PET-MAD-S 1.6 (machine-learned potential) gives Ta3Mo2 in I4/mmm a volume of 17.1 Å³/atom.

HSEsol gives hexagonal calcium rhodium germanide CaRh<sub>3</sub>Ge<sub>2</sub> in P6/mmm a volume of 16.6 Å³/atom.

HISS gives orthorhombic cobalt palladium hafnium germanide CoPd<sub>5</sub>HfGe<sub>4</sub> in Amm2 a volume of 15.1 Å³/atom.

HSE gives orthorhombic strontium calcium germanide SrCa<sub>3</sub>Ge<sub>2</sub> in Pmc2<sub>1</sub> a volume of 29.6 Å³/atom.

GFN1-xTB (tight binding) gives triclinic Pb<sub>5</sub>TeSe<sub>4</sub> in P-1 a volume of 26.7 Å³/atom.

As measured, KAgSe (P4/nmm) has a volume of 25.84 Å³/atom (diffraction). vdW-DF2 gives tetragonal potassium silver selenide KAgSe in P4/nmm a volume of 28.8 Å³/atom.

SevenNet-l3i5 (machine-learned potential) predicts that monoclinic EuTiO<sub>3</sub>Cl in C2/m has a volume of 16.0 Å³/atom.

In the lab, HgS (F-43m) shows a volume of 25.05 Å³/atom (diffraction). PET-OMat-S (machine-learned potential) predicts that orthorhombic mercury sulfide HgS in Pmmn has a volume of 29.7 Å³/atom.

MS-PBEl predicts that K4Pt2TeSe3 in Cm has a volume of 29.9 Å³/atom.

SevenNet-0 (machine-learned potential) gives cubic Ta-Ti-Ru compound TaTi<sub>3</sub>Ru<sub>4</sub> in Im-3m a volume of 15.1 Å³/atom.

PET-OMat-S+D3(BJ) (machine-learned potential) gives orthorhombic GaSF in Pnnm a volume of 17.7 Å³/atom.

r2SCAN+rVV10 predicts that tetragonal In<sub>2</sub>CdGeSe<sub>4</sub> in I-42m has a volume of 26.5 Å³/atom.

Measurements on Ti5RhSb2 (I4/mcm) find a volume of 18.26 Å³/atom (diffraction). PET-MAD-S 1.6 (machine-learned potential) gives tetragonal titanium rhodium antimonide Ti<sub>5</sub>RhSb<sub>2</sub> in I4/mcm a volume of 17.8 Å³/atom.

HSE predicts that cubic Po<sub>3</sub>Se in Im-3m has a volume of 32.6 Å³/atom.

HISS+SOC predicts that hexagonal barium gallium germanide Ba<sub>4</sub>GaGe<sub>7</sub> in P-6m2 has a volume of 27.6 Å³/atom.

r2SCAN+D3(BJ) gives monoclinic Sb<sub>6</sub>S<sub>3</sub>Se<sub>2</sub>Te<sub>4</sub> in Cm a volume of 29.0 Å³/atom.

r2SCAN+D3(BJ) gives orthorhombic RbPS<sub>3</sub> in Immm a volume of 26.7 Å³/atom.

GGA-PBEsol gives tetragonal Mg<sub>2</sub>Hg<sub>4</sub>MnZnTe<sub>8</sub> in I-42m a volume of 32.6 Å³/atom.

Experiment gives Ta2O5 (Pmmm) a volume of 12.73 Å³/atom (diffraction). r²SCAN gives B-Ta<sub>2</sub>O<sub>5</sub> in C2/c a volume of 12.0 Å³/atom.

Experimentally, SmRhO3 (Pnma) has a volume of 11.81 Å³/atom (294 K, diffraction). GGA-PBEsol predicts that orthorhombic perovskite SmRhO<sub>3</sub> has a volume of 11.6 Å³/atom.

GAM gives triclinic Hg<sub>2</sub>Zn<sub>5</sub>Cd<sub>3</sub>S<sub>2</sub>Te<sub>8</sub> in P1 a volume of 32.3 Å³/atom.

HSE predicts that RuPt5Ag4Cu4 in P1 has a volume of 14.9 Å³/atom.

PET-MAD-S 1.6 (machine-learned potential) gives Hf2TiMoSi2 in P21/m a volume of 16.8 Å³/atom.

r²SCAN gives rhombohedral Sn<sub>6</sub>B<sub>3</sub>O<sub>9</sub>Br<sub>2</sub>Cl in R3 a volume of 19.1 Å³/atom.

MACE-MPA-0 (machine-learned potential) gives Mg4Pd5Bi in P4/mmm a volume of 17.3 Å³/atom.

r2SCAN+rVV10 predicts that HfTiNi8 in P4/m has a volume of 11.7 Å³/atom.

PET-OMat-S (machine-learned potential) gives tetragonal iron cobalt nickel silicide Fe<sub>2</sub>Co<sub>5</sub>Ni<sub>2</sub>Si in P4/mmm a volume of 11.0 Å³/atom.

As measured, Pt3Pb (Pm-3m) has a volume of 16.71 Å³/atom (diffraction). GGA-PBEsol gives Cu3Au-type Pt<sub>3</sub>Pb a volume of 16.8 Å³/atom.

GGA-PBEsol gives Ba2GeO4 in Ama2 a volume of 17.6 Å³/atom.

PET-OMAD-S (machine-learned potential) predicts that monoclinic lutetium indium telluride LuInTe<sub>2</sub> in Cm has a volume of 31.0 Å³/atom.

Experimentally, Mg2Si (Fm-3m) has a volume of 21.34 Å³/atom (diffraction). MS-PBEl gives Mg2Si in Fm-3m a volume of 21.5 Å³/atom.

SevenNet-l3i5 (machine-learned potential) predicts that tetragonal dysprosium copper antimonide DyCuSb<sub>2</sub> in P4/nmm has a volume of 22.9 Å³/atom.